compound	symmetry	system	experiment	method	result
BiSbSeTe2	P2_1/m, No. 11	-	-	PBE+D3(BJ)	average volume per atom 30.6 A^3/atom
niobium disulphide (NbS2)	Pa-3, No. 205	external pressure of 8 GPa	-	PBE+D3(BJ)	average volume per atom 17.2 A^3/atom
VFe	Pm-3m, No. 221	-	saturation moment per atom 0.41 μB (saturation magnetisation)	GGA-PBEsol	net magnetization 0.37 μB per atom
D022 titanium trialuminide	-	external pressure of 1.5 GPa	-	GGA-PBE	density of states N(E) averaged over approximately E_F ± 0.2 eV 0.426 states/eV per atom; average v_F 4.677 10⁵ m/s
RhCo	R-3m, No. 166	-	-	LDA	net magnetization 1.01 μB per atom
hexagonal chromium disilicide	-	under uniaxial strain of -1.2% in the [0001] direction	unstrained CrSi2 (P6422): volume 12.02 Å³/atom (diffraction)	LDA	average volume per atom 11.3 A^3/atom
hafnium phosphide (HfP)	P6_3/mmc, No. 194	-	-	rev-vdW-DF2	calculated electronic band gap 0.00 eV
BiSb3Te6	-	isolated sheet	-	HSE06@PBE	calculated minimum direct energy gap 1.364 eV
thortveitite-type yttrium pyrosilicate	-	-	-	GGA-PBE	average distance from the Y site to its 6 nearest neighbors 2.285 Å
Fe4C2AsCl	P-6m2, No. 187	-	-	r²SCAN	density of states N(E) averaged over approximately E_F ± 0.2 eV 0.468 states/eV per atom; spin polarization ratio near the Fermi energy -38.80 %; largest on-site spin moment 2.411 μ_B
SnAl2HfO6	R3, No. 146	-	-	MACE-MPA-0 (machine-learned potential)	elastic stiffness constant C44 48.74 GPa; VRH Poisson's ratio 0.320; speed of sound (longitudinal, polycrystalline) 6.062 km/s; shear sound speed (polycrystalline) 3.119 km/s; Θ_D (elastic) 466.2 K
La2NiAlO6	P4/mmm, No. 123	-	-	CHGNet 0.3.0 (machine-learned potential)	B_0 152 GPa
Cu3Au-type NiPt3	-	ε_biax = -1.2% in the (110) plane	-	GGA-PBE	calculated electronic band gap 0.00 eV
ordered K0.5Na0.5Co2Se2	C2/m, No. 12	-	-	GGA-PBEsol	net magnetization 0.40 μB per atom
ScSbSeTe2	P2_1/m, No. 11	ε_biax = -4.5% in the (001) plane	-	r2SCAN+D3(BJ)	calculated minimum direct energy gap 0.922 eV
ruthenium(VIII) oxide (RuO4)	C2/c, No. 15	under uniaxial strain of -1.6% in the [001] direction	-	PET-OMAD-S+D3(BJ) (machine-learned potential)	E_strained − E_unstrained 0.153 meV atom⁻¹; uniaxial stress (tension positive) -0.225 GPa